{"compound": "Ce3In", "space_group": "Pm-3m", "method": "PBEsol", "formation energy [eV/atom]": -0.2}
{"compound": "orthorhombic Ag3LiS2", "space_group": "Ibam", "system": "uniaxially strained by +1.5% along [100], zero transverse strain", "method": "CHGNet 0.3.0 (machine-learned potential)", "energy relative to the unstrained cell [meV/atom]": 0.363, "uniaxial stress, positive in tension [GPa]": 0.341}
{"compound": "hexagonal Li6CS", "space_group": "P-6m2", "system": "+3% (0001) biaxial strain", "method": "PBE", "lattice constant a [Å]": 4.112, "lattice constant c [Å]": 7.196, "density [g/cm³]": 1.350, "mean distance to the nearest neighbour [Å]": 2.201, "shortest distance from S to its first shell of neighbours [Å]": 2.374, "longest distance from S to its first shell of neighbours [Å]": 2.831}
{"compound": "monoclinic In2B3Al3N8", "space_group": "Pm", "method": "PET-OMat-S (machine-learned potential)", "lowest optical phonon at the zone centre (negative if imaginary) [cm⁻¹]": -361.9}
{"compound": "SnGeO2", "space_group": "Cm", "method": "SevenNet-l3i5 (machine-learned potential)", "remark": "doubtful: it includes the strain energy of another functional's geometry", "formation energy [eV/atom]": -1.1}
{"compound": "tetragonal TaNb2WRu2", "space_group": "P4mm", "method": "SevenNet-l3i5 (machine-learned potential)", "remark": "without LO-TO splitting", "highest zone-center phonon frequency [cm-1]": 168}
{"compound": "Hf5CrN6", "space_group": "P4/mmm", "system": "on the lattice of Hf5TiN6", "method": "SCAN", "density of states within about 0.4 eV of the Fermi level [states/eV per atom]": 0.309, "spin polarisation near the Fermi level [%]": 8.72, "largest spin moment on one atom [μB]": 2.893}
{"compound": "rhombohedral LaNi3", "space_group": "R-3m", "method": "PBEsol", "lattice constant a [Å]": 4.967, "lattice constant c [Å]": 24.63, "density [g/cm³]": 8.946, "mean distance to the nearest neighbour [Å]": 2.553, "shortest distance from La to its first shell of neighbours [Å]": 2.857, "longest distance from La to its first shell of neighbours [Å]": 3.404, "experimental value": "a = 5.083, c = 25.09 Å (hexagonal)"}
{"compound": "Ti2VCN2", "space_group": "C2/m", "system": "C2/m order", "method": "r²SCAN", "density of states within about 0.4 eV of the Fermi level [states/eV per atom]": 0.417}
{"compound": "tetragonal BaCaZr2O6", "space_group": "P4/mmm", "method": "PBE", "mean electron effective mass [m_e]": 0.52}
{"compound": "tetragonal ordered Cs0.5Na0.5F", "space_group": "P4/mmm", "method": "LDA", "volume [Å³/atom]": 20}
{"compound": "MoGePt", "space_group": "I4mm", "method": "optB86b-vdW", "mean Fermi velocity [10⁵ m/s]": 4.396}
{"compound": "rock-salt germanium monotelluride", "method": "PBE", "lattice constant a [Å]": 6.015, "density [g/cm³]": 6.110, "mean distance to the nearest neighbour [Å]": 3.008, "experimental value": "a = 5.986 Å (diffraction), density = 5.97 g/cm³ (NaCl type, solid at the melting point)"}
{"compound": "hexagonal TaS (tantalum monosulfide)", "space_group": "P-6m2", "method": "MS2", "formation energy [eV/atom]": -0.7}
{"compound": "monoclinic ScIn2BN4", "space_group": "C2/m", "method": "r²SCAN", "mean distance from the B site to its 6 nearest neighbours [Å]": 2.093}
{"compound": "orthorhombic ordered W0.75Mo0.25Se2", "space_group": "Imm2", "system": "-4.5% (010) biaxial strain", "method": "PET-OMat-S+D3(BJ) (machine-learned potential)", "volume [Å³/atom]": 19}
{"compound": "rhombohedral In5PAs3Sb", "space_group": "R3m", "method": "SevenNet-l3i5 (machine-learned potential)", "formation energy [eV/atom]": -0.2}
{"compound": "rhombohedral Pt2Ni5", "space_group": "R-3m", "system": "ferromagnetically ordered", "method": "PBEsol", "density of states within about 0.4 eV of the Fermi level [states/eV per atom]": 1.482, "spin polarisation near the Fermi level [%]": -59.97, "largest spin moment on one atom [μB]": 0.709}
{"compound": "tetragonal ordered Ge0.5Si2.5N4", "space_group": "I-4", "method": "HSE06", "theoretical band gap [eV]": 5.1}
{"compound": "trigonal Zn6S4SeTe", "space_group": "P3m1", "method": "SevenNet-0 (machine-learned potential)", "volume [Å³/atom]": 22}
{"compound": "monoclinic ordered Sn0.125Ge0.875S", "space_group": "Cm", "method": "rVV10", "volume [Å³/atom]": 23}
{"compound": "cubic MgAg6Cl8", "space_group": "Fm-3m", "system": "+1.6% (110) biaxial strain", "method": "PBE0@PBE", "theoretical smallest direct gap [eV]": 3.309}
{"compound": "tetragonal ZrSi2 (zirconium disilicide)", "space_group": "I4/mmm", "method": "r2SCAN+rVV10", "theoretical band gap [eV]": 0.0, "experimental value": "ZrSi2 (phase not stated): band gap = 0 eV (metallic, no gap)"}
{"compound": "rhombohedral SrCdF4", "space_group": "R-3m", "system": "at a pressure of 12 GPa", "method": "PBEsol", "change in volume [%]": -9.902}